Computed values

HgS, (110) film, about 10 Å thick, with Te for the outermost S by LDA (remark: doubtful: the gap is so narrow that the bands may be crossed or inverted) → computed smallest direct gap 0.101 eV
CaMgSi (calcium magnesium silicide) (space group No. 62), (001) face, slab thickness = 4.1 Å by HSE06 → computed smallest direct gap 0.761 eV [expt.: bulk CaMgSi (Pnma): band gap = 0.26 eV (photoemission)]
ordered Sc0.5In0.5N (space group No. 156), (11-20) face, slab thickness = 7.1 Å by LDA → electron affinity (EA) 3.30 eV
ordered KCd0.5Zn0.5Bi (space group No. 187), (11-20) face, slab thickness = 7.2 Å by PBE → computed smallest direct gap 0.224 eV
TiGeSi (space group No. 22), (110) face, slab thickness = 4.3 Å by AM05 (remark: doubtful) → density of states N(E) averaged over approximately EF ± 0.2 eV 0.471 states/eV per atom
GaInAsBi (space group P3m1), (11-20) surface, 4.3 Å film by HSE03 → computed energy gap 1.81 eV
Y2O3, (0001) film, about 10 Å thick by PBEsol → computed energy gap 2.46 eV
Bi4SeTe5 (space group Pm), sheet, 1 layer by PET-MAD-S 1.6 (machine-learned potential) (remark: doubtful: it includes the strain energy of another functional's geometry) → formation energy per atom -0.28 eV per atom
Sr2FeO3Cl (space group No. 129), (100) face, slab thickness = 9.7 Å by PBEsol (remark: not the ground state) → magnetization M 0.62 Bohr magnetons per atom
ordered Cs0.5Rb0.5Cl (space group No. 123) by PBEsol (remark: without LO-TO splitting) → top zone-centre optical mode 130 cm^-1
ordered Sb2Se0.5S2.5, isolated sheet by PBEsol → formation energy per atom -0.25 eV per atom
Sc2AlN3 (space group No. 139), (001) face, slab thickness = 6.5 Å by RPBE (remark: doubtful: it includes the strain energy of another functional's geometry) → E_surf 0.83 J m-2
CrFeTe2 (space group No. 44), (010) face, slab thickness = 5.7 Å by PBE → ⟨dNN⟩ 2.605 Å, film thickness measured between the outermost atomic centers 5.457 Å, shortest interatomic distance d_min 2.324 Å
PdAl2 (space group No. 225), (111) face, slab thickness = 6.9 Å by LDA (VWN) → density of states N(E) averaged over approximately EF ± 0.2 eV 0.458 states/eV per atom
Sc2S3 (scandium sesquisulfide) (space group No. 12), substitutional bromine on the sulfur site (Br(S)) (site 1 of 2), 1 out of 18 by PBEsol → lattice constant a 6.305 Å, unit cell dimension b 10.94 Å, lattice constant c 6.293 Å, mean dopant-site bond length (CN = 4) 2.766 Å, per-atom volume change ΔV/V0 0.131 %
2H-gallium(II) sulfide by PET-OMat-S+D3(BJ) (machine-learned potential) → mean atomic volume 21.5 Å^3/atom [expt.: volume = 21.57 Å³/atom (diffraction)]